{"compound": "O3-lithium nickel dioxide", "system": "biaxially strained by +0.8% in the (0001) plane", "method": "GGA-PBEsol", "volume [Å³/atom]": 8.3}
{"compound": "HfTa2C3 (hafnium tantalum carbide)", "space_group": "#164", "method": "MACE-MPA-0 (machine-learned potential)", "E_form [eV/atom]": -0.82}
{"compound": "wurtzite-derived magnesium germanium nitride", "system": "-1.5% [001] uniaxial strain", "method": "SevenNet-l3i5 (machine-learned potential)", "volume [Å³/atom]": 12.0}
{"compound": "CdZnGe2O6", "space_group": "R3", "method": "MACE-MPA-0 (machine-learned potential)", "E_form [eV/atom]": -1.63}
{"compound": "CHfN2Nb2", "space_group": "#156", "method": "BLYP", "volume [Å³/atom]": 11.9}
{"compound": "BiS3Sb", "system": "two-dimensional structure, lattice parameters set to BiSbSe3 values", "method": "GGA-PBE", "remark": "doubtful", "electron affinity (EA) [eV]": 5.66}
{"compound": "AsSbSe2Te", "space_group": "#160", "method": "HSE03", "remark": "doubtful", "calculated VBM–CBM gap [eV]": 0.46}
{"compound": "intermetallic GdPt3", "space_group": "#221", "method": "PBEsol+U", "volume [Å³/atom]": 17.1, "expt.": "volume 17.12 Å³/atom (diffraction)"}
{"compound": "As2CGeTe5", "space_group": "#156", "method": "rev-vdW-DF2", "E_form [eV/atom]": 0.44}
{"compound": "intermetallic Li3Au", "space_group": "#225", "method": "r²SCAN", "bulk elastic modulus [GPa]": 37}
{"compound": "AsGaInP", "space_group": "#31", "method": "HSE06@PBE", "calculated direct gap Eg,dir [eV]": 1.250}
{"compound": "Cu2InScO4", "space_group": "P-31m", "system": "+1.5% uniaxial strain along [0001]", "method": "GGA-PBE", "mean transverse normal strain [%]": -0.587}